DFT results

r2SCAN+rVV10 predicts that Ca1 Cs2 Hf1 Te4 (space group I-42m, tetragonal) has an E_form of -1.30 eV per atom. r2SCAN+rVV10 predicts that cobaltous fluoride (space group P-3m1, trigonal) has a net magnetic moment μ of 0.50 μ_B/atom. HSE gives Na5NiS4 (space group I-42m) a calculated min. direct gap of 1.80 eV. r²SCAN predicts that RbLi3BeO3 (space group P21) has an atomic volume of 10.8 Å³ per atom. GGA-PBE predicts that Ni2 Sc1 Sn1 (space group P63/mmc, hexagonal) has an atomic volume of 16.2 Å³ per atom. Experiment gives Ni2 Sc1 Sn1 (Fm-3m) a volume of 15.10 Å³/atom (diffraction). r2SCANh gives ordered Hf0.5Zr0.5O2 (space group I41md, tetragonal) a calculated min. direct gap of 5.26 eV and a crystallographic density Dx of 7.30 g/cc. r²SCAN predicts that K3SrFeO3 (space group Cmcm) has a net magnetic moment μ of 0.00 μ_B/atom. r²SCAN gives NiAs-type rhodium monotelluride a crystallographic density Dx of 9.58 g/cc, a cohesive energy Ec of 4.20 eV per atom and a DOS at the Fermi level of 0.58 per eV per atom. a study of an altermagnet's splitting in HSE06 (with r2SCAN's k-mesh correction) gives Cs1 F6 Pd2 (space group Imma, orthorhombic) a HSE06 mean altermagnetic band splitting of 0.024 eV. r2SCAN+rVV10 predicts that Br6 Co1 Li1 Rb2 (space group P-3m1, trigonal) has an E_form of -1.36 eV per atom. r²SCAN gives La2 O9 Si1 Ti2 (space group C2/m, monoclinic) an atomic volume of 12.5 Å³ per atom. Experiment gives it a volume of 12.42 Å³/atom (diffraction). r²SCAN predicts that double perovskite LiLa2RuO6 has an atomic volume of 12.3 Å³ per atom. Measurements on it find a volume of 12.20 Å³/atom (diffraction). GGA-PBEsol predicts that B1 O4 W1 (space group I41/amd, tetragonal) has a net magnetic moment μ of 0.00 μ_B/atom. GGA-PBE predicts that Ba1 Ce3 N1 (space group Pm-3m, cubic) has a crystallographic density Dx of 7.48 g/cc, an E_hull (compound itself excluded from the hull) of 312 meV/atom, a cohesive energy Ec of 4.33 eV per atom and a DOS at the Fermi level of 2.20 per eV per atom. r²SCAN gives Ni1 Se4 V2 (space group C2/m, monoclinic) a largest local moment of 1.85 μB, a magnetic polarization J of 0.00 T and a ferromagnetic stabilization energy relative to the lowest competing magnetic order of -12 meV per magnetic atom. r2SCAN+rVV10 gives alpha-VO(SO4) (space group P4/n) a crystallographic density Dx of 3.52 g/cc and a cohesive energy Ec of 5.14 eV per atom. In the lab, VO(SO4) (P4/n) shows a density of 3.36 g/cm³ (α, powder, X-ray density). r²SCAN gives WCl4 (space group Fdd2) an atomic volume of 24.6 Å³ per atom. r2SCAN+U predicts that nickelic oxide (space group Pbcn, orthorhombic) has a crystallographic density Dx of 6.21 g/cc and a DOS at the Fermi level of 0.272 per eV per atom. Experiment gives Ni2O3 (phase not stated) a density of 4.83 g/cm³. r2SCAN+rVV10 gives Rb1 S1 (space group Cmce, orthorhombic) a crystallographic density Dx of 2.75 g/cc, an E_hull (compound itself excluded from the hull) of 12 meV/atom and a cohesive energy Ec of 3.05 eV per atom. In experiments on Rb1 S1 (phase not stated), the density is 2.79 g/cm³. r²SCAN predicts that N2 Na1 U1 (space group C2/c, monoclinic) has a crystallographic density Dx of 8.16 g/cc, an E_hull (compound itself excluded from the hull) of 6 meV/atom and a cohesive energy Ec of 5.30 eV per atom. r2SCAN+U gives F6 Mo1 Sr1 (space group Fm-3m, cubic) an atomic volume of 21.0 Å³ per atom. GGA-PBE predicts that F7 Gd2 Rb1 (space group P4/mbm, tetragonal) has a net magnetic moment μ of 0.00 μ_B/atom. GGA-PBE predicts that Ga4 Zr1 (space group I4/mmm, tetragonal) has a crystallographic density Dx of 6.80 g/cc, an E_hull (compound itself excluded from the hull) of 33 meV/atom, a cohesive energy Ec of 3.70 eV per atom and a DOS at the Fermi level of 0.45 per eV per atom. r2SCAN+rVV10 predicts that YO(OH) (space group P63mc) has an atomic volume of 10.6 Å³ per atom.